Compound & Symmetry & System & experimental value & Functional & Remark & Volume [Å³/atom] \\
\hline
delafossite InAgO2 & - & - & volume = 14.63 Å³/atom (diffraction) & SOGGA & - & 14.6 \\
Sn2Ti & Fddd & - & - & r2SCAN & - & 20.9 \\
Al4Ni2TaTi & Pmm2 & -2% [001] uniaxial strain & - & EAM (force field) & doubtful: it relaxed to a cell whose proportions differ from the given one's by over 8% & 15.4 \\
BiTeO & I4/mmm & - & - & r2SCAN & - & 23.8 \\
Cd3MgSe4 & P-43m & - & - & PBEsol & - & 27.7 \\
InS & Pnnm & (100) biaxial strain, ε = +1% & unstrained InS (Pnnm): volume = 23.29 Å³/atom (diffraction) & N12 & - & 24.7 \\
ScMgS2 & R-3m & - & - & LDA & - & 17.0 \\
ZnHg2SeTe2 & Imm2 & - & - & r²SCAN+D3(BJ)+SOC & - & 30.2 \\
CuSrO2 & Cmcm & - & - & BEEF-vdW & - & 14.2 \\
IrSF & P3m1 & - & - & SevenNet-l3i5+D3(BJ) (machine-learned potential) & - & 16.1 \\
NiAl & P3m1 & - & NiAl (Pm-3m): volume = 11.96 Å³/atom (diffraction) & WC & - & 12.5 \\
SnGeS4 & P-42c & - & - & PBEsol & - & 24.8 \\